DFT results

B3PW91 gives Cu2S (space group Pn-3m) (-3% biaxial strain in the (001) plane) a calculated minimum direct energy gap of 2.494 eV. Measurements on Cu2S (γ) find a smallest direct gap of 1.83 eV (film, 300 K, transmission and reflection).
DFT-LDA gives AlSb a calculated minimum direct energy gap of 1.516 eV. When it is measured, the smallest direct gap is 2.38 eV (sphalerite).
PBE+D3 gives Cs2S (space group P63/mmc) a calculated minimum direct energy gap of 2.077 eV.
PBEsol0 gives α-PbO2-type SnO2 (space group Pbcn) a calculated minimum direct energy gap of 3.653 eV. When SnO2 (Pbcn) is measured, the band gap is 3.74 eV (film, optical transmission).
HSE06@PBE gives AlTaO4 (space group I41md) (+1.5% biaxial strain in the (001) plane) a calculated minimum direct energy gap of 4.656 eV.
HSE06@PBE predicts that GaP (space group R-3m) (-1% biaxial strain in the (11-20) plane) has a calculated minimum direct energy gap of 1.914 eV. In the lab, unstrained GaP (zincblende, F-43m) shows a smallest direct gap of 2.78 eV (300 K, at zone centre).
GW (G0W0@PBE) predicts that Mg3SSeTe (space group P3m1) (at 2 GPa) has a calculated minimum direct energy gap of 2.667 eV.
GGA-PBEsol predicts that MgGaAlO4 (space group Imma) (+1.5% biaxial strain in the (001) plane) has a calculated minimum direct energy gap of 3.736 eV.
GGA-PBEsol gives B2NP (space group P-4m2) a calculated minimum direct energy gap of 0.251 eV.
HSE predicts that GeSi2 (space group Cm) (at 4 GPa) has a calculated minimum direct energy gap of 1.085 eV.
HSE06@PBE predicts that ordered Sn0.5Ge0.5N (space group Ima2) has a calculated minimum direct energy gap of 2.077 eV.
PBE+SOC predicts that an atomically thin sheet of MoSeTe (+4.8% biaxial strain in its plane) has a calculated minimum direct energy gap of 0.883 eV.
GGA-PBE gives MgCd2Te3 (space group P3m1) a calculated minimum direct energy gap of 1.111 eV.
GGA-PBE gives TiSn3S4Se4 (space group P3m1) (-1.5% biaxial strain in the (0001) plane) (remark: doubtful: the gap is so narrow that the bands may be crossed or inverted) a calculated minimum direct energy gap of 0.258 eV.
PBEsol0 gives SnSi2C3 (space group P3m1) (-3% biaxial strain in the (0001) plane, other dimensions held) a calculated minimum direct energy gap of 3.217 eV.
PBE0 gives Ti4PdPt3Sn4 (space group P-43m) a calculated minimum direct energy gap of 1.798 eV.
GW (G0W0@PBE) predicts that 3C-SiC (space group F-43m) (at 10 GPa) has a calculated minimum direct energy gap of 5.657 eV. Experiment gives SiC (3C, F-43m) at ambient pressure a smallest direct gap of 6.0 eV (298 K).
revPBE gives SnGeSi2O8 (space group C2) a calculated minimum direct energy gap of 3.312 eV.
HSE06@PBE predicts that ordered In0.8Ga0.2P0.8As0.2 (space group Cm) (+2% biaxial strain in the (001) plane) (remark: doubtful: the k-mesh, or the interpolation on it, may be too coarse) has a calculated minimum direct energy gap of 1.035 eV.
GLLB-SC gives GaAl2N3 (space group P-3m1) (+1.2% biaxial strain in the (10-10) plane) a calculated minimum direct energy gap of 5.403 eV. In experiments on GaAl2N3 (alloy, P63mc), the band gap is 4.87 eV (film, optical transmittance and reflectance).
B3LYP predicts that ordered Cd0.2Mg0.8O (space group I-4m2) (-2.4% biaxial strain in the (001) plane) has a calculated minimum direct energy gap of 3.736 eV.
WC predicts that α-NaAlH4 (-4.5% biaxial strain in the (001) plane, other dimensions held) has a calculated minimum direct energy gap of 4.489 eV.
HSE06@PBE predicts that ordered In0.5Al0.5N (space group R3m) (at 8 GPa) has a calculated minimum direct energy gap of 2.056 eV. In the lab, In0.5Al0.5N (alloy, wurtzite, P63mc) shows an optical gap of 2.56 eV (film, sputtered on sapphire, degenerate n-type 10^20-10^21 cm-3, Burstein-Moss shifted).
r²SCAN predicts that InGaAlP3 (space group Cm) (-1.6% biaxial strain in the (100) plane) has a calculated minimum direct energy gap of 1.783 eV.